In the lab, unstrained RbF (Fm-3m) shows an optical gap of 9.5 eV (lowest absorption peak).
Task: estimate the HSE06@PBE result for B1 rubidium fluoride (+1% uniaxial strain along [001]).
Answer: calculated smallest direct gap 7.921 eV

Q: What does HISS give for C23H25NO4 (space group P-1, triclinic)?
A: The calculated smallest direct gap is 2.844 eV.

Q: What does LDA give for dibarium trisilicate (Ba2Si3O8) (space group C2/m, monoclinic) (on the lattice of Sr2Si3O8)?
A: The calculated smallest direct gap is 4.051 eV.

Task: estimate the HSE result for InWO4 (space group P-3m1, trigonal) (-2% biaxial strain in the (10-10) plane).
Answer: calculated smallest direct gap 4.916 eV, energy relative to the unstrained cell 3.075 meV/atom and mean in-plane stress, positive in tension -1.095 GPa

Q: What does HSE12 give for C6H9N3S2 (space group P2_1, monoclinic) (+2.4% biaxial strain in the (001) plane)?
A: The calculated smallest direct gap is 3.308 eV and the hole mass (harmonic mean over directions) is 3.152 m_e.

Task: estimate the RS-DDH result for C10H8N2 (space group P2_1/c, monoclinic) (+1% uniaxial strain along [001]).
Answer: calculated smallest direct gap 5.811 eV

Measurements on unstrained Sr2SnO4 (Cmce) find an optical gap of 4.6 eV (roughly, at an unstated temperature, by optical absorption).
Q: What does r²SCAN give for strontium orthostannate (Sr2SnO4) (space group P4_2/ncm, tetragonal) (-0.5% uniaxial strain along [001])?
A: The calculated smallest direct gap is 3.590 eV.

In experiments on unstrained SnS (alpha-SnS, orthorhombic Pnma), the smallest direct gap is 1.39 eV (single crystal, 27 K, spectroscopic ellipsometry).
Task: estimate the GGA-PBEsol result for tin monosulfide (SnS) (space group P2_1/m, monoclinic) (+1% biaxial strain in the (001) plane).
Answer: calculated smallest direct gap 0.761 eV

As measured, Xe (Fm-3m) at ambient pressure has a band gap of 9.28 eV (experimental value quoted from Haensel et al.).
Task: estimate the LDA result for xenon (Xe) (space group P6_3/mmc, hexagonal) (at 6 GPa).
Answer: calculated smallest direct gap 6.158 eV

Q: What does LC-ωPBE give for HgZnCuBSe4 (space group I-4, tetragonal)?
A: The calculated smallest direct gap is 5.837 eV.

Q: What does r2SCAN+D4 give for POI3 (space group Pmn2_1, orthorhombic)?
A: The calculated smallest direct gap is 2.558 eV.

Experimentally, unstrained Al2SiO5 (kyanite, P-1) has a band gap of 9.4 eV (300 K, normal-incidence specular reflectance).
Task: estimate the HSE result for kyanite (Al2SiO5) (+2% biaxial strain in the (001) plane) (remark: doubtful: a label or description may not fit the structure that was computed).
Answer: calculated smallest direct gap 7.507 eV